BEEF-vdW predicts that orthorhombic Cu2MnZrTe4 (No. 42) has a theoretical band gap of 0.74 eV. MS-B86bl gives tetragonal HfFeNiSi2 (No. 119) (-0.8% uniaxial strain along [001]) a density of states within about 0.2 eV of the Fermi level of 0.465 states/eV per atom, an energy relative to the unstrained cell of 0.838 meV/atom and a uniaxial stress, positive in tension of -2.284 GPa. HSE06 predicts that RbCuC2 (P42/mmc) has a formation energy of 0.23 eV per atom. HSE06 predicts that trigonal MoAlGe (No. 153) (on the lattice of MoSiGe) has a lowest optical phonon at the zone centre (negative if imaginary) of 103.5 cm⁻¹. BEEF-vdW predicts that Y3AlO (Pm-3m) has a Poisson's ratio (Hill average) of 0.252, a longitudinal speed of sound in a polycrystal of 5.612 km/s, a transverse speed of sound in a polycrystal of 3.232 km/s and an elastic Debye temperature of 385.7 K. vdW-DF-cx gives Sr2ZnAl3 (Cm) a density of states within about 0.2 eV of the Fermi level of 0.426 states/eV per atom. BEEF-vdW predicts that AgCuAl2Se4 (I-42m) has a formation energy of -0.59 eV per atom. HSE06 predicts that cubic ordered Hf0.5Zr0.5Mn2 (No. 216) (+0.5% uniaxial strain along [110]) has a density of states within about 0.2 eV of the Fermi level of 0.679 states/eV per atom, a spin polarisation near the Fermi level of -39.20 % and a largest spin moment on one atom of 3.825 μB. PET-MAD-S 1.6 (machine-learned potential) predicts that hexagonal Ti2CSi (No. 194) (+1% biaxial strain in the (0001) plane) has a volume of 13.1 Å³ per atom. PET-OMat-S (machine-learned potential) predicts that monoclinic PbO2 (No. 12) (+3% uniaxial strain along [010]) has a volume of 15.7 Å³ per atom. In experiments on unstrained PbO2 (P42/mnm), the volume is 13.87 Å³/atom (diffraction). WC predicts that cubic Pd4SnBi (No. 216) has a density of states within about 0.2 eV of the Fermi level of 1.093 states/eV per atom. r2SCAN gives Ti3N (P6322) a lattice constant a of 5.136 Å, a lattice constant c of 4.825 Å, a density of 4.749 g/cm³ and a mean distance to the nearest neighbour of 2.067 Å. r2SCAN predicts that hexagonal MgSn5 (No. 189) has a volume of 25.9 Å³ per atom. TASK gives monoclinic K2LiF3 (No. 15) a mean electron effective mass of 0.69 electron masses. HSE12 predicts that rhombohedral RbSnSb (No. 160) (on the lattice of RbSnAs) has a theoretical band gap of 1.16 eV. r2SCAN predicts that rhombohedral ordered HgSe0.75Te0.25 (No. 160) has a lowest optical phonon at the zone centre (negative if imaginary) of 15.94 cm⁻¹. PBEsol predicts that alpha-GeTe (+1.8% shear strain between [11-20] and [1-100]) has a lowest optical phonon at the zone centre (negative if imaginary) of 73.91 cm⁻¹, a mean lattice thermal conductivity at 300 K of 3.884 W/(m K), a lattice thermal conductivity across the c axis at 300 K of 4.247 W/(m K), a lattice thermal conductivity along the c axis at 300 K of 3.157 W/(m K) and a mean lattice thermal conductivity at 300 K with a single isotope of each element of 3.970 W/(m K). In the lab, unstrained GeTe (R3m) shows a thermal conductivity of 1.75 W/(m K) (polycrystal, 295 K, less the electrons' part, laser flash), a thermal conductivity of 4.4 W/(m K) and a thermal conductivity of 5.9 W/(m K). rVV10 predicts that Ti4S5Se3 (Pm) (on the lattice of Zr4S5Se3) (remark: doubtful: a control may not isolate what it is meant to, or may not be quite as described; without LO-TO splitting) has a highest zone-center phonon frequency of 357 cm⁻¹. HSE06 gives trigonal ordered Mg0.75Zn0.25O (No. 156) (-2% uniaxial strain along [0001]) a theoretical band gap of 3.80 eV. PET-OMat-S (machine-learned potential) predicts that rhombohedral Sr2PdSe (No. 166) has a volume of 31.1 Å³ per atom. SevenNet-0 (machine-learned potential) predicts that CdMg3S3Se (R3m) has a bulk modulus of 52 GPa. PBEsol gives tetragonal ordered Hf0.5Ti1.5P (No. 107) a volume of 15.0 Å³ per atom. r2SCAN predicts that cubic LiAgTe (No. 216) has a lowest optical phonon at the zone centre (negative if imaginary) of 113.0 cm⁻¹. r2SCAN+rVV10 gives Tl4I3Cl (Cm) a volume of 36.5 Å³ per atom. PET-OMat-S (machine-learned potential) predicts that monoclinic ordered Ti3Mo0.5W0.5Ge2 (No. 12) has a lowest optical phonon at the zone centre (negative if imaginary) of 94.50 cm⁻¹. LDA gives tetragonal Mg2PtSi2 (No. 127) (remark: doubtful: it includes the strain energy of another functional's geometry) a formation energy of -0.50 eV per atom. r2SCAN gives rhombohedral Sc2N (No. 166) a density of 3.578 g/cm³, a mean distance to the nearest neighbour of 2.225 Å, a lattice constant a of 3.222 Å, a lattice constant c of 32.19 Å and a shortest distance from Sc to another atom of 2.224 Å. PBEsol gives Ga5P4As (R3m) (remark: doubtful) a mean electronic relative permittivity of 11.15, a mean lattice thermal conductivity at 300 K of 41.50 W/(m K), a lattice thermal conductivity across the c axis at 300 K of 46.58 W/(m K), a lattice thermal conductivity along the c axis at 300 K of 31.34 W/(m K), a mean lattice thermal conductivity at 300 K with a single isotope of each element of 43.42 W/(m K) and a long-wavelength refractive index (mean over directions) of 3.339. optB88-vdW gives orthorhombic Y2Pt2Cu (No. 71) a formation energy of -1.03 eV per atom. PBEsol predicts that tetragonal CdSO4 (No. 82) (remark: without LO-TO splitting) has a highest zone-center phonon frequency of 1072 cm⁻¹. PET-MAD-S 1.6 (machine-learned potential) gives monoclinic SrAsPN4 (No. 9) a bulk modulus of 104 GPa. HSE06 predicts that KGeO6I (P312) (-1.2% uniaxial strain along [1-100]) has a theoretical smallest direct gap of 4.946 eV, an energy relative to the unstrained cell of 1.086 meV/atom and a uniaxial stress, positive in tension of -1.932 GPa.